DFT results

When Ti2Mo2CN (Imm2) (-3% biaxial strain in the (100) plane) is calculated with r²SCAN, the lattice constant a is 4.303 Å, the lattice constant b is 4.145 Å, the lattice constant c is 8.247 Å, the density is 7.082 g/cm³, the mean distance to the nearest neighbour is 2.026 Å and the shortest distance from Ti to its first shell of neighbours is 2.005 Å. We ran rev-vdW-DF2+SOC on trigonal CoNiCl6 (P-31m, no. 162) (uniaxial [0001] strain of +3%) and found that its magnetic moment is 0.1 μB/atom. When orthorhombic BaSrB2F10 (Imm2, no. 44) is calculated with HSE, the formation energy is -3.5 eV/atom. When orthorhombic lanthanum orthoferrite (Imma, no. 74) is calculated with GGA-PBEsol (remark: doubtful), the volume is 11 Å³/atom. When LaFeO3 (Pnma) is measured, the volume is 12.14 Å³/atom (275 K, diffraction). When tetragonal MgCdRh8Zn4Si2 (I4/mmm, no. 139) is calculated with WC (remark: doubtful: it includes the strain energy of another functional's geometry), the formation energy is -0.6 eV/atom. We ran r²SCAN on orthorhombic Ga4Al3P2As5 (Imm2, no. 44) (pressurized to 4 GPa) and found that its calculated band gap is 1.6 eV. When rhombohedral C4Cl3CoO4Ge (R3, no. 146) (pressurized to 1.5 GPa) is calculated with rVV10, the volume is 17 Å³/atom. When rhombohedral Ga3Al2P4Sb (R3m, no. 160) is calculated with LAK, the onset of strong absorption (10 per μm) is 2.801 eV, the reflectance at 589 nm is 29.49 %, the refractive index at 589 nm is 3.376, the extinction coefficient at 589 nm is 0.054, the refractive index at 193 nm is 1.606 and the extinction coefficient at 193 nm is 2.679.